| Compound | Symmetry | System | Theory | Remark | Volume per atom [Å³/atom] | experiment |
|---|---|---|---|---|---|---|
| Cd<sub>3</sub>Mg<sub>2</sub>Te<sub>5</sub> | Imm2 | - | DFT-r2SCAN | - | 34.7 | - |
| IrRhPt10 | I4/mmm | +1.5% biaxial strain in the (001) plane | PET-OMAD-S (machine-learned potential) | - | 14.9 | - |
| Rb<sub>2</sub>Ag<sub>2</sub>SeTe | P-6m2 | (10-10)-plane biaxial strain: -3% | DFT-PBEsol | - | 29.9 | - |
| Hf<sub>3</sub>N | P6<sub>3</sub>22 | - | r2SCAN+SOC | - | 17.3 | - |
| TiGe | Cmcm | - | DFT-r2SCAN | - | 16.0 | - |
| Ni<sub>2</sub>GaAl | Fm-3m | - | WC | - | 11.9 | - |
| Pb2CdSeSTe | Cm | - | DFT-PBEsol | - | 26.9 | - |
| germanium oxide (GeO<sub>2</sub>) | Pna2<sub>1</sub> | uniaxial [100] strain of +1% | DFT-PBEsol | - | 15.7 | unstrained GeO2 (P42/mnm): volume = 9.22 Å³/atom (diffraction) |
| Ca<sub>2</sub>AuO<sub>2</sub>Br | R-3m | (0001)-plane biaxial strain: -4.5% | DFT-HSE06 | - | 18.8 | - |
| Ca<sub>2</sub>Ru<sub>4</sub>Ge<sub>2</sub>AsP | Amm2 | - | SCAN+rVV10 | - | 17.2 | - |
| SrSn<sub>5</sub> | P6/mmm | - | PET-OMAD-S (machine-learned potential) | - | 27.6 | - |
| BSbO<sub>4</sub> | F-43m | - | DFT-PBEsol | doubtful: two programs disagree under PBEsol | 18.5 | - |
| Tl<sub>2</sub>Ga<sub>2</sub>Se<sub>3</sub>Te | R3m | (0001)-plane biaxial strain: +0.8% | r2SCAN+D3(BJ)-ATM | - | 29.6 | - |
| Rb<sub>3</sub>TlSi<sub>2</sub>Se<sub>6</sub> | P1 | - | DFT-r2SCAN | - | 33.2 | - |
| GaAlP2 | R3m | - | PET-OMAD-S (machine-learned potential) | - | 20.3 | - |
| KLi2AsBr6 | R-3 | - | r2SCAN+SOC | - | 31.0 | - |
| Pb<sub>5</sub>S<sub>2</sub>Se<sub>3</sub> | I4/mmm | (001)-plane biaxial strain: -1.5% | DFT-r2SCAN | - | 27.6 | - |
| Cd<sub>4</sub>HgZnSe<sub>6</sub> | P3m1 | - | r2SCAN+SOC | - | 27.9 | - |
| CdHgSeTe | Pmm2 | - | PBEsol+D3(BJ) | - | 30.3 | - |
| In<sub>2</sub>Al<sub>2</sub>SbAs<sub>3</sub> | P-4m2 | uniaxial [001] strain of -0.75% | DFT-HSE06 | - | 26.9 | - |
| HfNi<sub>2</sub>B<sub>2</sub> | I4/mmm | - | rVV10 | - | 10.4 | - |
| V<sub>2</sub>IrC | R3m | uniaxial [11-20] strain of +0.5% | PET-OMat-S (machine-learned potential) | - | 11.6 | - |
| Pd3Au | I4/mmm | at 2 GPa | MS1 | - | 15.0 | - |
| Pd<sub>2</sub>CuAl | Fmmm | - | AM05 | - | 13.4 | - |
| SrPdCu<sub>4</sub> | P-6m2 | - | r2SCAN+SOC | - | 16.2 | - |
| SrCu<sub>4</sub>Ag | F-43m | - | revTPSS | - | 15.5 | - |
| Cu<sub>2</sub>CdSiSe<sub>4</sub> | Pmn2<sub>1</sub> | uniaxial [010] strain of +1% | DFT-HSE06 | - | 22.9 | - |
| GaB2P3 | Imm2 | - | DFT (LDA) | - | 13.7 | - |
| Ta<sub>4</sub>SiC<sub>2</sub>Sb | P-6m2 | - | DFT-r2SCAN | - | 14.7 | - |
| Nb<sub>6</sub>CN<sub>2</sub> | P-31m | - | DFT-r2SCAN | - | 13.7 | - |
| RuCo<sub>2</sub>NiSi<sub>8</sub> | P4/mmm | (001)-plane biaxial strain: +2% | GFN1-xTB (tight binding) | - | 14.7 | - |
| GdCuMnGe<sub>2</sub> | I-4m2 | - | DFT-r2SCAN | - | 17.6 | - |